Simulation summary

| formula | space group | case | method | remark | result | observed |
|---|---|---|---|---|---|---|
| Sc3CuPt | P2/m | 1 + 1 superlattice | HSE06 | - | formation energy from the elements -0.66 eV/atom | - |
| Hf2Fe2Ir2AlGa | P-4m2 | 1 + 1 superlattice | PET-OMat-S (machine-learned potential) | - | atomic volume 14.8 Å^3/atom | - |
| Ta2RhCu5 | Amm2 | - | PET-OMat-S (machine-learned potential) | - | atomic volume 13.8 Å^3/atom | - |
| CsCl-type IrAl | - | - | RPA@r²SCAN | - | formation energy from the elements -0.98 eV/atom | formation enthalpy -185.5 kJ/mol (powder, direct synthesis calorimetry) |
| NbS2 | R-3m | - | mBEEF | - | near-Fermi-level density of states (DOS, window half-width ≈ 0.4 eV) 0.518 states/eV per atom | - |
| Al2SeSBrCl | Pm | 1 + 1 superlattice | LDA | - | calculated band gap Eg 2.25 eV | - |
| ordered NiZr0.5Ti0.5 | Pm | 1 + 1 superlattice | MVS | - | near-Fermi-level density of states (DOS, window half-width ≈ 0.4 eV) 0.788 states/eV per atom | - |
| V2CoIrNi2Si6 | Pc | 2 + 2 superlattice | MACE-MPA-0 (machine-learned potential) | - | atomic volume 14.1 Å^3/atom | - |
| 2H-SnS2 | P-3m1 | - | rVV10 | - | atomic volume 23.6 Å^3/atom | - |
| ZnHg2TeSe2 | Cmc2_1 | - | PBEsol+D3 | doubtful: it includes the strain energy of another functional's geometry | formation energy from the elements -0.19 eV/atom | - |
| ScCu2Ag2Sn | Imm2 | 1 + 1 superlattice | PET-OMat-S (machine-learned potential) | - | highest Γ-point phonon frequency of the simulation cell 263.1 cm^-1 | - |
| TiNbAl2 | P4/mmm | 3 + 3 superlattice | HSE06 | - | bulk modulus B0 140 GPa | - |